1. monoclinic CrS: SCAN formation energy from the elements -0.82 eV/atom; vs expt.: formation enthalpy = -155.65 kJ/mol (monoclinic, 298 K)
2. ZrCuCsS$_{3}$ (space group Cmcm): rVV10 V/N 24.2 Å³ per atom
3. α-GaAsO$_{4}$: rev-vdW-DF2 formation energy from the elements -1.55 eV/atom; vs expt.: formation enthalpy = -240.6 kcal/mol (298 K)
4. C-type Lu$_{2}$O$_{3}$: r2SCAN0 computed energy gap 6.41 eV; vs expt.: band gap = 5.5 eV (optical edge)